{"formula": "NbN", "sg": "Fm-3m", "case": "at 12 GPa", "measured": "NbN (Fm-3m) at ambient pressure: volume = 10.50 Å³/atom (diffraction)", "xc": "rVV10", "V/N [A^3/atom]": 11}
{"formula": "WMoO6", "sg": "P4mm", "xc": "PET-OMAD-S (machine-learned potential)", "remark": "without LO-TO splitting", "ω_max(Γ) [cm^-1]": 997}